Calculated properties

formula, space group, system, method, remark, result, experiment
intermetallic Pd7Cd4Ga6, Im-3m, (111) facet, RPBE, -, RPBE-calculated nitrogen adsorption energy ΔE_N* 0.43 eV, -
In24RuSi11S36, P1, -, HSE06 hybrid DFT, -, calculated band gap 0.82 eV, -
Dy2FeSbO7, Imma, -, r²SCAN+U, 4f moments left out, maximum on-site magnetic moment 4.02 μB; spontaneous magnetization 0.00 T; min(E_non-FM) − E_FM -59 meV per magnetic atom, -
gallium(III) telluride (Ga2Te3), Cc, -, HSE06+D3, -, formation enthalpy -0.38 eV/atom, "Ga2Te3 (F-43m): formation enthalpy -199 kJ/mol (298 K, calorimetry)"
Y3SiN2, Pmmn, -, r²SCAN+rVV10, -, formation enthalpy -1.53 eV/atom, -
niobium chromium silicide NbCr11Si24, F222, -, r²SCANh, -, calculated density 5.27 g/cm³; ΔE vs. competing phases 61 meV atom⁻¹, -
ordered Mg0.5Hg0.5S, I-42d, -, r2SCAN meta-GGA, -, modulus of elasticity in shear 18 GPa; elastic modulus (E) 48 GPa, -
intermetallic LaIn2, Imma, (001) facet, r2SCAN meta-GGA, -, γ_surf 0.83 J/m², -
Zr2GeN, P63/mmc, single titanium impurity atom, r2SCAN meta-GGA, -, titanium heat of solution -1.40 eV; heat of solution of titanium at its solubility limit 0.20 eV; misfit volume of Ti -7.0 Å3, -
hafnium zirconium carbide Hf2Zr2C3, C2/m, -, r2SCAN meta-GGA, -, calculated density 9.35 g/cm³; ΔE vs. competing phases 20 meV atom⁻¹; cohesive energy E_c 7.65 eV/atom; D(E_F) 0.32 per eV per atom, -
MgTiN2, R-3m, neutral N vacancy, r2SCAN meta-GGA, -, total magnetic moment difference (cell with one vacancy minus perfect cell) 0.00 μB, -
Zn16O15Te, Cm, -, B3LYP, -, magnetic moment 0.00 μB per atom, -
barium indium aluminum selenide BaInAlSe4, P4/nbm, -, r²SCAN+rVV10, -, modulus of elasticity in shear 16 GPa; elastic modulus (E) 41 GPa, -
Cu2Ga2Te3S, C2, -, HSE06 hybrid DFT, -, calculated direct band gap 1.42 eV; calculated E_g (with SOC) 1.26 eV, -
calcium zinc arsenide CaZn2As2, P-3m1, -, r²SCANh, -, formation enthalpy -0.84 eV/atom, -
Nb14S5, Pnma, (100) surface, the study of adsorption in HSE06+D4 (starting from r²SCAN's structures), -, hydrogen adsorption energy E_ads at the HSE06-D4 level -1.28 eV, -
BaCu9Ge4, I4/mcm, -, r2SCAN meta-GGA, -, bulk modulus K 114 GPa, -
yttrium selenide Y4Se3, Cmmm, -, r2SCAN meta-GGA, -, average volume per atom 26.0 Å^3/atom, -
CaGaN, P4/nmm, -, GGA-PBEsol, -, calculated band gap 0.00 eV, -
intermetallic La2Sn5, Cmmm, -, r²SCAN+rVV10, -, average volume per atom 28.0 Å^3/atom, "volume 27.70 Å³/atom (293 K, diffraction)"
nitrous oxide (N2O), Pnma, H_i defect, the study of a defect in DD-RSH-CAM (with r²SCAN+rVV10's lattice and size correction), -, donor ionisation energy E_C − E_D calculated with DD-RSH-CAM 7.38 eV; E_A − E_VBM of the defect (DD-RSH-CAM) 8.04 eV; DD-RSH-CAM depth of the defect's deepest level from the nearer band edge 4.28 eV; DD-RSH-CAM defect formation energy of the +1 hydrogen interstitial at the valence band edge (relative to gaseous H2) -2.92 eV, -
CsLaP2S6, P21/c, -, a calculation of Ce³⁺'s light (PBEsol ΔSCF and a learned potential's force constants), -, width of each of the two Ce³⁺ emission bands at 300 K 302 meV, -
ZrNiAu, Pnma, "(101) surface, no spin", r2SCAN meta-GGA, -, E_vac − E_F 4.35 eV, -
zirconium tantalum boride Zr2TaB6, P6/mmm, (10-13) facet, r2SCAN meta-GGA, -, γ_surf 2.50 J/m², -